Computed values

[DFT-HSE06] BiCsCl4 (space group C2/c, monoclinic): computed band gap = 4.56 eV
[DFT-r2SCAN] SrY2Se4 (space group Pnma): computed band gap = 1.86 eV
[DFT-r2SCAN] NiY2BaO5 (space group Immm, orthorhombic): computed band gap = 2.21 eV [measured: band gap = 2.3 eV (photoemission and inverse photoemission)]
[r2SCAN+U+rVV10] Ni2LiO4 (space group Imma, orthorhombic): computed band gap = 0.45 eV